Fe$_4$Co$_3$Pd (space group I4$_1$/amd) by EAM (force field) (remark: without LO-TO splitting) → ω$_{max}$(Γ) 308 cm^-1
SrZn2P2 (space group I4/mmm), (101) surface, 11.2 Å film by r2SCAN → ionization energy 4.86 eV; vs measured: SrZn2P2 (P-3m1): ionisation energy = 5 eV (powder, photoelectron yield spectroscopy)
PbS$_2$ (space group Pnnm), (001) slab, 10.9 Å film by HISS → ionization energy 4.78 eV
CdI2-type SiS$_2$, Si-site Cd, 1 in 9 by HSE06 → theoretical maximum bandgap in the neighbourhood of the Fermi energy 1.551 eV, theoretical occupied-unoccupied gap 0.000 eV
WCoGe (space group Pnma) by BLYP → average DOS within approximately ±0.4 eV of the Fermi level 0.699 states/eV per atom
NaAlPH (space group P63mc) by r2SCAN → cell length a 3.858 Å, unit-cell edge length c 10.75 Å
CsAcSSe (space group R3m), (11-20) surface, 8.9 Å film by TASK → ionization energy 4.09 eV
Ta$_3$Ti$_2$VC$_6$ (space group P$\bar{1}$), Ta-site Nb (site 2 of 2), 1 in 6 by r2SCAN → substitution energy 0.17 eV
TiNiCuAl (space group F$\bar{4}$3m), (110) slab, 10.4 Å film by r2SCAN → average nearest-neighbor distance ⟨d$_{NN}$⟩ 2.492 Å, slab thickness between the outermost nuclei 8.430 Å, min. internuclear distance 2.407 Å
ordered Sc$_{0.2}$In$_{0.4}$Ga$_{0.4}$N (space group R3m), Ga-site Cd (site 1 of 2), 1 in 6 by r2SCAN+D3(BJ)-ATM (remark: doubtful: the moment doesn't fit the electron count, so bands are partly filled on this k-mesh) → net spin magnetic moment per cell 0.844 μB, highest spin moment of any atom 0.384 μB
Ni2SnTe2 (space group P63/mmc) by TM → average DOS within approximately ±0.2 eV of the Fermi level 0.622 states/eV per atom
BeZn$_2$Hg$_2$Te$_5$ (space group Pm) by r2SCAN-L → formation energy from the elements -0.30 eV/atom
MgZrO$_3$ (space group R$\bar{3}$), (0001) slab, 9.4 Å film by HISS → theoretical minimum vertical band gap 6.537 eV
Mg3Sc4Al (space group P4/mmm), neutral Sc-on-Al antisite, 32-atom cell by rSCAN → average DOS within approximately ±0.4 eV of the Fermi level 0.994 states/eV per atom
TiNb$_2$Ge$_2$ (space group P4/mbm) by vdW-DF3-opt2 → average DOS within approximately ±0.2 eV of the Fermi level 0.358 states/eV per atom
AuCu4 (space group Immm), neutral Au-on-Cu antisite (next to 1 Au and 11 Cu), 35-atom cell, Cu-rich by PET-OMAD-S (machine-learned potential) → ΔE$_f$ -0.05 eV